First-principles data

r2SCAN+D3(BJ) run on CdZn2Te3 (P31m) finished: formation energy per atom = -0.51 eV/atom
OFR2 run on Mg2Zn3SSe4 (R3m) finished: formation energy per atom = -0.98 eV/atom
WC run on HfCu4Zn (F-43m) finished: density of states within about 0.4 eV of the Fermi energy = 0.280 states/eV per atom
r²SCAN run on mercuric selenide (Cmc2_1) finished: volume = 29.6 Å³/atom [expt.: HgSe (F-43m): volume = 27.98 Å³/atom (diffraction)]
DD-r2SCANH run on Ca3STe2 (I4/mmm) finished: calculated bandgap energy = 2.92 eV
DFT-LDA run on HP1-silicon disulfide (P2_1/c) (remark: without LO-TO splitting) finished: highest optical phonon frequency at Γ = 588 1/cm [expt.: SiS2 (bulk chain structure of edge-sharing tetrahedra, Ibam): highest zone-centre phonon = 630 cm⁻¹ (Raman)]
SevenNet-l3i5 (machine-learned potential) run on Hf4ZrN4 (I4/m) finished: formation energy per atom = -1.61 eV/atom
PET-OMat-S+D3(BJ) (machine-learned potential) run on CGe2Si5 (I-42m) finished: frequency of the lowest Γ-point optical mode (negative values denote imaginary frequencies) = 142.2 1/cm
HSE run on MgPt3In2 (P-3m1) finished: density of states within about 0.2 eV of the Fermi energy = 0.296 states/eV per atom
HSE run on InB3PSb3 (Pmm2) finished: frequency of the lowest Γ-point optical mode (negative values denote imaginary frequencies) = 25.72 1/cm
GGA-PBEsol run on Be2Ge2PBi3 (C2) finished: density of states within about 0.4 eV of the Fermi energy = 0.109 states/eV per atom, maximum zone-centre vibrational frequency of the computational cell = 586.0 1/cm
r²SCAN run on zirconium dioxide (C2/m) (remark: without LO-TO splitting) finished: highest optical phonon frequency at Γ = 814 1/cm [expt.: ZrO2 (monoclinic, P21/c): highest zone-centre phonon = 753 cm⁻¹ (powder, Raman spectroscopy)]